DFT results

pseudobrookite Ti₂MgO₅ | optB86b-vdW | lattice constant a: 3.737 Å | lattice constant b: 9.749 Å | lattice constant c: 10.043 Å; vs experimental value: a = 3.745, b = 9.728, c = 9.99 Å (diffraction, on the paper's own axes)
BiVO₈Se₂ (P2₁/c, monoclinic) | vdW-DF-cx | lattice constant a: 6.777 Å | lattice constant b: 7.143 Å | lattice constant c: 27.048 Å | cell angle β: 90.42 degrees
IrS₂ (Pnma, orthorhombic) | r2SCAN+D4 | lattice constant a: 19.862 Å | lattice constant b: 3.570 Å | lattice constant c: 5.633 Å; vs experimental value: a = 19.791, b = 3.567, c = 5.624 Å (diffraction, on the paper's own axes)
AlB2-type TbB₂ | r²SCAN | lattice constant a: 3.304 Å | lattice constant c: 3.901 Å; vs experimental value: a = 3.28, c = 3.86 Å (hexagonal)
AuLa (Pnma, orthorhombic) | HSEsol | lattice constant a: 7.610 Å | lattice constant b: 4.879 Å | lattice constant c: 5.798 Å; vs experimental value: a = 7.605 Å (single crystal, 295 K, single-crystal X-ray diffraction, on the paper's own axes)
MoI₂ (Cmce, orthorhombic) | rVV10 | lattice constant a: 15.761 Å | lattice constant b: 12.732 Å | lattice constant c: 12.734 Å; vs experimental value: a = 15.803, b = 12.562, c = 12.562 Å (diffraction, on the paper's own axes)
YTe₃ (Cmcm, orthorhombic) | r2SCAN+D3 | lattice constant a: 4.265 Å | lattice constant b: 25.720 Å | lattice constant c: 4.357 Å
Pb₂VO₈Se₂Cl (P2₁, monoclinic) | vdW-DF2 | lattice constant a: 8.610 Å | lattice constant b: 5.462 Å | lattice constant c: 10.975 Å | cell angle β: 111.73 degrees; vs experimental value: a = 8.333, b = 5.317, c = 10.71 Å (single crystal, 293 K, single-crystal X-ray diffraction, on the paper's own axes)